Computed values

[evGW0@r²SCAN] SiS2 (silicon disulfide) (C2221): computed direct band gap = 4.565 eV
[DFT (PBEsol)] V6CN5 (Amm2), on the lattice of Ta6CN5: resistivity ρ at 300 K = 42 micro-ohm cm
[MN12-L] ZnBeTeSe (Pmc21): effective mass of electrons = 0.31 m_e
[DFT (r2SCAN)] BaV2F6 (P-31m) (remark: not the ground state): lattice parameter along the a axis = 5.522 angstrom, c = 5.526 angstrom, density ρ = 4.019 g/cm^3, average nearest-neighbor distance = 2.141 angstrom
[rVV10] Sn3S5Te (P3m1): mean atomic volume = 25 Å^3/atom
[MACE-MPA-0 (machine-learned potential)] TaScCa2O6 (I4/m): ΔHf = -3.3 eV atom⁻¹
[PET-MAD-S 1.6 (machine-learned potential)] GaN (gallium nitride) (P42/mnm), external pressure of 8 GPa: mean atomic volume = 11 Å^3/atom [experimental value: GaN (P63mc) at ambient pressure: volume 11.52 Å³/atom (diffraction)]
[hybrid DFT (HSE06)] Pb7Ge4Si (P3m1), on the lattice of Sn7Ge4Si: computed band gap Eg = 0.0 eV
[r²SCAN+rVV10] Al4Ga3P3As4 (R3m): direction-averaged hole mass mh (harmonic mean) = 0.264 m_e
[PET-OMat-S (machine-learned potential)] AgP2 (silver diphosphide) (P21/c), ε_biax = +1% in the (100) plane: energy relative to the unstrained structure = 1.276 meV atom⁻¹, mean in-plane stress σ∥ (positive = tensile) = 1.008 GPa
[DFT (PBEsol)] ZnAgAu2 (R-3m), lattice fixed to that of Au2AgAl: average nearest-neighbor distance = 2.707 angstrom, average Zn-site bond length (12 nearest neighbors) = 2.825 angstrom
[vdW-DF] Tl2Ru3IrSc6 (I4mm) (remark: doubtful: it includes the strain energy of another functional's geometry): ΔHf = -0.6 eV atom⁻¹